Formula & Symmetry & Case & experiment & Functional & Result \\
\hline
TiCrPt$_6$ & P4/mmm & - & - & r²SCAN & elastic modulus c$_{11}$ 354 GPa; elastic modulus c$_{12}$ 193 GPa; elastic modulus c$_{13}$ 189 GPa; elastic modulus c$_{33}$ 356 GPa; elastic modulus c$_{44}$ 121 GPa; elastic modulus c$_{66}$ 134 GPa \\
YScMg$_2$ & P4/mmm & - & - & r²SCAN & ε$_1$ at 633 nm -3.7; imaginary dielectric function ε$_2$(633 nm) 17 \\
CrSnSbO6 & P-31c & 119Sn Mössbauer spectrum & - & r²SCAN & Sn IS vs. CaSnO$_3$ or SnO$_2$ 0.04 mm/s; electric quadrupole splitting at the tin nucleus 0.06 mm/s; EFG V$_{zz}$ (Sn) -0.71 ×10²¹ V/m²; tin electric field gradient (EFG) asymmetry parameter 0.00 \\
La2Ni4RhSb3 & P-4m2 & - & - & r²SCAN & σ$_{abs}$/V for a small spherical nanoparticle in water at λ = 400–700 nm 18 μm²/μm³; σ$_{abs}$/V for a small spherical nanoparticle in water at λ = 700–1350 nm 6.6 μm²/μm³ \\
KTlCdF$_4$ & I4mm & - & - & r²SCAN & EFG V$_{zz}$ (Cd) -0.51 ×10²¹ V/m²; cadmium electric field gradient (EFG) asymmetry parameter 0.00 \\
CoPt$_2$Zn & P4/mmm & - & - & r2SCAN + spin-orbit coupling & magnetic anisotropy constant K -0.44 MJ/m³; magnetic anisotropy energy (MAE) -0.15 meV per magnetic atom; spin-only magnetisation 0.53 T \\
BaAu2Ge2 & I4/mmm & - & - & r²SCAN & bandgap calculated with spin–orbit coupling (SOC) 0.00 eV \\
GdSbO2Br2 & P4mm & 121Sb Mössbauer spectrum & - & r2SCAN+rVV10 & δ(Sb) relative to InSb -8.61 mm/s; Sb Mössbauer quadrupole coupling constant e²qQ 4.31 mm/s; EFG V$_{zz}$ (Sb) -9.83 ×10²¹ V/m²; antimony electric field gradient (EFG) asymmetry parameter 0.00 \\
RbAl2F7 & P2/m & - & - & r²SCAN & density-of-states mass of conduction electrons 0.55 m0; N$_C$ (300 K) 1e+19 cm^-3; energy difference between the first and second conduction bands 2.49 eV; hole effective mass m$_p$* 5.8 m0; m*$_{DOS}$,h 11 m0; hole effective density of states (Nv) at room temperature 8.6e+20 cm^-3 \\
Li$_2$PuBr$_6$ & P-31c & - & - & r2SCAN+rVV10 & hole effective mass in the ab plane 2.2 m0; hole effective mass along c 3.2 m0 \\
Bi2SbAs & R-3m & - & - & r2SCAN+rVV10 & 5p-projected electron count per Sb site in the occupied bands 3.4; DOS-weighted average of E − E$_F$ over occupied Sb 5p states -2.48 eV; 4s-projected electron count per As site in the occupied bands 1.8; DOS-weighted average of E − E$_F$ over occupied As 4s states -10.47 eV; 4p-projected electron count per As site in the occupied bands 3.6; DOS-weighted average of E − E$_F$ over occupied As 4p states -2.68 eV \\
MnBr$_2$ & P-3m1 & - & MnBr2 (P-3m1): band gap = 4.4 eV (film, 1 layer, 1.7 K, scanning tunnelling spectroscopy) & GW (G0W0 from r2SCAN) & theoretical band gap E$_g$ 5.23 eV \\